With r2SCAN+D4, we obtain for LuCl3 (lutetium trichloride) (P63/mmc, #194) an atomic volume of 32 Å³ per atom.
With DFT (r2SCAN), we obtain for SiN (silicon mononitride) (Pbca, #61) an atomic volume of 12 Å³ per atom.
With r2SCAN+rVV10, we obtain for Ag2ZnTeI2 (P3m1, #156) an atomic volume of 32 Å³ per atom.
With r2SCAN+rVV10, we obtain for CrSCl (I41md) an atomic volume of 20 Å³ per atom.
With DFT (r2SCAN), we obtain for NiGeS (R3, #146) an atomic volume of 15 Å³ per atom.
Calculations on AgScS2 (R-3m, #166) with r2SCAN+rVV10 yield an atomic volume of 19 Å³ per atom.
Experimentally, PbBi2Nb2O9 (I4/mmm) has a volume of 13.78 Å³/atom (diffraction). Calculations on tetragonal lead bismuth niobate with DFT (r2SCAN) yield an atomic volume of 14 Å³ per atom.
With DFT (r2SCAN), we obtain for Mg3V6C2N6 (P-31m) an atomic volume of 10 Å³ per atom.
With DFT (r2SCAN), we obtain for KPtH2 (P4/mmm, #123) an atomic volume of 14 Å³ per atom.
With r2SCAN+rVV10, we obtain for Ca5Au2Te2 (R-3m, #166) an atomic volume of 31 Å³ per atom.
With r2SCAN+rVV10, we obtain for NbICl4 (C2/c, #15) an atomic volume of 29 Å³ per atom.
With rev-vdW-DF2, we obtain for Ti2AsTe2 (R-3m, #166) an atomic volume of 23 Å³ per atom.
With r2SCAN+rVV10, we obtain for Zr2Ir2SbAs (P-4m2, #115) an atomic volume of 20 Å³ per atom.
With r2SCAN+rVV10, we obtain for TlC2O2 (C2/m, #12) an atomic volume of 15 Å³ per atom.
Calculations on Na7TaAs4 (P-43m) with r2SCAN+rVV10 yield an atomic volume of 25 Å³ per atom.
Calculations on CsAg3O2 (P-3m1, #164) with DFT (r2SCAN) yield an atomic volume of 25 Å³ per atom.
Calculations on SrMn2N2 (P-3m1, #164) with DFT (r2SCAN) yield an atomic volume of 14 Å³ per atom.
With hybrid DFT (HSE06), we obtain for MgC2O4 (anhydrous magnesium oxalate) (P21/c, #14) an atomic volume of 10 Å³ per atom.
Calculations on Ba7In2SbN2 (Cmmm) with r2SCAN+rVV10 yield an atomic volume of 33 Å³ per atom.
Calculations on Ce2SbON (Cmme, #67) with DFT (r2SCAN) yield an atomic volume of 20 Å³ per atom.
With r2SCAN+U, we obtain for HgNiF6 (R-3m) an atomic volume of 12 Å³ per atom.
Calculations on cubic perovskite thallium cadmium trifluoride with DFT (r2SCAN) yield an atomic volume of 17 Å³ per atom.
With DFT (r2SCAN), we obtain for Zr7TiO16 (P1) an atomic volume of 11 Å³ per atom.
With DFT (r2SCAN), we obtain for MgInAlS4 (I-4) an atomic volume of 24 Å³ per atom.
With r2SCAN+rVV10, we obtain for Sn3OS2 (Cmcm, #63) an atomic volume of 23 Å³ per atom.
Calculations on Zn2NF (zinc nitride fluoride) (I-42d, #122) with r2SCAN+rVV10 yield an atomic volume of 13 Å³ per atom.
With DFT (r2SCAN), we obtain for ThMgH6 (R-3m, #166) an atomic volume of 10 Å³ per atom.
Calculations on PaZn2Al2 (I4/mmm, #139) with DFT (r2SCAN) yield an atomic volume of 18 Å³ per atom.
With r2SCAN+rVV10, we obtain for KBaInBr4 (Cc) an atomic volume of 33 Å³ per atom.
With r2SCAN+D4, we obtain for YGeTe3 (R-3, #148) an atomic volume of 34 Å³ per atom.
Calculations on MgBeS4 (P21/c) with DFT (r2SCAN) yield an atomic volume of 16 Å³ per atom.
Calculations on Ti5N4H (I4/m, #87) with DFT (PBEsol) yield an atomic volume of 9 Å³ per atom.